First-principles data

compound	symmetry	case	theory	cell volume per atom [Å3/atom]	experiment
BiSbO$_2$Te$_2$	Cmmm	at 4.5 GPa	optB88-vdW	23.9	-
Sn2GeSiO8	Imm2	-3.6% biaxial strain in the (001) plane	rigid-ion Morse (force field)	10.0	-
Pb2Si4CGe5	P3m1	-	PET-OMat-S (machine-learned potential)	22.8	-
InCuO	P4$_3$22	at 3 GPa	PBEsol	16.9	-
TiNb$_2$TaC$_4$	P2/m	-	r2SCAN+rVV10	10.9	-
TiPtNi2Si4	Pm	-	PBEsol	13.9	-
Ga6AlP2As5	Cm	+1% uniaxial strain along [100]	GFN1-xTB (tight binding)	23.3	-
GaBNP	Amm2	-	rVV10	16.3	-
Al$_2$GaAs$_3$	P3m1	-	PBEsol	22.8	-
Pd2Si	Fm-3m	+1.5% biaxial strain in the (001) plane	PET-OMat-S (machine-learned potential)	15.8	unstrained Pd2Si (P-62m): volume 13.94 Å³/atom (diffraction)
CdZn3Se4	P-43m	-0.8% biaxial strain in the (001) plane	MACE-MPA-0 (machine-learned potential)	25.1	-
BaHfInSi$_2$	Cmmm	-	PET-MAD-S 1.6 (machine-learned potential)	24.1	-
InS (indium(II) sulfide)	P6$_3$mc	-	LDA	26.6	InS (Pnnm): volume 23.29 Å³/atom (diffraction)
MnVP2	Pmn21	-	AM05	12.0	-
Se	P3121	-2.4% biaxial strain in the (0001) plane	PBE+D3(BJ)	23.6	unstrained Se (P3121): volume 26.10 Å³/atom (diffraction)
B4 magnesium monoxide	-	uniaxially strained by +0.8% along [0001]	PBEsol	11.9	unstrained MgO (Fm-3m): volume 9.35 Å³/atom (300 K, diffraction)
TaTiN2	P4/mmm	+2.4% biaxial strain in the (001) plane	CHGNet 0.3.0 (machine-learned potential)	10.4	-
Au$_2$AgSn	Fm$\bar{3}$m	-	SevenNet-0 (machine-learned potential)	19.9	-
orthorhombic tridymite (silicon(IV) oxide)	C222$_1$	-	LDA	13.2	volume 15.08 Å³/atom (diffraction)
CaZn5	P6/mmm	-	MACE-MPA-0 (machine-learned potential)	17.7	-
PdCoSi	Pm	-	PBEsol	12.2	-
hexagonal diamond Sn	P63/mmc	-	PET-OMat-S (machine-learned potential)	36.8	Sn (I41/amd): volume 27.05 Å³/atom (diffraction)
TaCo$_2$	Fd$\bar{3}$m	-	PBEsol	12.2	volume 12.59 Å³/atom (diffraction)
WMoO6	Fm-3m	-	TPSS	14.1	-
Ge5S4Se	Immm	-	MACE-MPA-0 (machine-learned potential)	20.8	-
AgCd2GaS4	Pmn21	-	PBEsol	22.8	volume 23.30 Å³/atom (293 K, diffraction)
CaCu$_2$Ge$_2$	I4/mmm	-	LDA	16.4	-
3R beta-CuCNS	R3m	-	PBE+D3	17.0	CuCNS (Pbca): volume 16.53 Å³/atom (diffraction)
Mg$_2$SSe	P$\bar{4}$m2	-	PBEsol	24.8	-
rock-salt InN	Fm-3m	+0.75% biaxial strain in the (001) plane	PBE	13.2	unstrained InN (P63mc): volume 15.39 Å³/atom (diffraction)
antifluorite Na2Se	Fm-3m	-1% biaxial strain in the (110) plane	PBEsol	25.4	unstrained Na2Se (Fm-3m): volume 26.31 Å³/atom (diffraction)
CdGeAs$_2$ (cadmium germanium diarsenide)	Aem2	-	PBEsol	25.2	-